Rb2YScS4 (P-3m1) by WC => hole eff. mass (directional harmonic avg.) 0.633 mₑ
rhombohedral In₅AlN₆ (#146) by SevenNet-0 (machine-learned potential) => frequency of the lowest Γ-point optical mode (negative values denote imaginary frequencies) 87.12 cm^-1
monoclinic CsVI₆ (#12) by PBEsol => formation energy per atom -0.81 eV atom⁻¹
orthorhombic AgGaSTe (#24) by MACE-MPA-0 (machine-learned potential) => cell volume per atom 26.7 Å³ per atom
tetragonal Sr₂Ag (#139) by LDA => Fermi velocity averaged over the Fermi surface 4.130 10⁵ m/s
orthorhombic WPt (#51) by PET-OMat-S (machine-learned potential) => VRH shear modulus G 144.1 GPa, Young's modulus (Voigt–Reuss–Hill average) 369.5 GPa, νH 0.282, longitudinal sound velocity vl (polycrystalline) 4.847 km s⁻¹, polycrystalline shear wave velocity 2.670 km s⁻¹, Debye characteristic temperature from elastic data 354.8 K
rhombohedral KLaSeTe (#160) by PET-OMAD-S (machine-learned potential) => cell volume per atom 34.4 Å³ per atom
orthorhombic Li₃Y₆Al₂In (#71) by PBEsol => Debye characteristic temperature from elastic data 322.9 K
rhombohedral TiZr₅C₃ (#146) by HSE06 => near-Fermi-level density of states (DOS, window half-width ≈ 0.2 eV) 0.371 states/eV per atom
Mn2CoSn3 (Cmmm) by r2SCAN => near-Fermi-level density of states (DOS, window half-width ≈ 0.2 eV) 0.568 states/eV per atom, near-EF spin polarization -11.26 %, largest atomic spin magnetic moment 3.542 μ_B
monoclinic Cd₂Si₂P₃As (#5) by HSE06 => cell volume per atom 21.9 Å³ per atom
In2AlNSb2 (P3m1) by PBEsol (remark: without LO-TO splitting) => highest-frequency Γ mode without LO–TO splitting 666 cm^-1
orthorhombic Hg₄Se₃S (#38), at 1 GPa by r2SCAN => cell volume per atom 29.5 Å³ per atom
rhombohedral Pb₇S₂SeTe₄ (#160) by PET-MAD-S 1.6 (machine-learned potential) => bulk modulus B0 44 GPa
orthorhombic SrAg₂SnGe (#44) by PBEsol (remark: without LO-TO splitting) => highest-frequency Γ mode without LO–TO splitting 214 cm^-1
monoclinic Sc₆AlGaSi₄ (#12), (001) biaxial strain, ε = -1.6% by PET-OMAD-S (machine-learned potential) => frequency of the lowest Γ-point optical mode (negative values denote imaginary frequencies) 111.1 cm^-1
trigonal Hf₃Se₄Te₂ (#156) by optB88-vdW => cell volume per atom 27.3 Å³ per atom
monoclinic KNaYScS₄ (#10) by r2SCAN => frequency of the lowest Γ-point optical mode (negative values denote imaginary frequencies) 91.20 cm^-1, ⟨ε∞⟩ 4.900, long-wavelength refractive index n∞ averaged over polarisation directions 2.214
monoclinic AgSbS (#12) by r2SCAN+D4+SOC => cell volume per atom 23.8 Å³ per atom
tetragonal LaY₃O (#123) by BEEF-vdW => near-Fermi-level density of states (DOS, window half-width ≈ 0.4 eV) 1.205 states/eV per atom, VRH shear modulus G 30.55 GPa, Young's modulus (Voigt–Reuss–Hill average) 77.96 GPa, maximum zone-centre vibrational frequency of the computational cell 273.0 cm^-1, νH 0.276, longitudinal sound velocity vl (polycrystalline) 4.260 km s⁻¹
beta-Nb₂N (#162) by r2SCAN => electron-phonon resistivity at 300 K 32.9 uOhm cm [measured: Nb2N (β, hexagonal close-packed, P63/mmc): resistivity = 142 μΩ cm]
trigonal HfZr₅C₃N₃ (#156) by MACE-MPA-0 (machine-learned potential) => cell volume per atom 12.7 Å³ per atom
C40 CrSi₂, uniaxial strain ∥ [11-20]: +1.5% by r2SCAN => cell volume per atom 11.7 Å³ per atom [measured: unstrained CrSi2 (P6422): volume = 12.02 Å³/atom (diffraction)]
CdHgZn2Te4 (Cm) by r2SCAN => hole eff. mass (directional harmonic avg.) 0.203 mₑ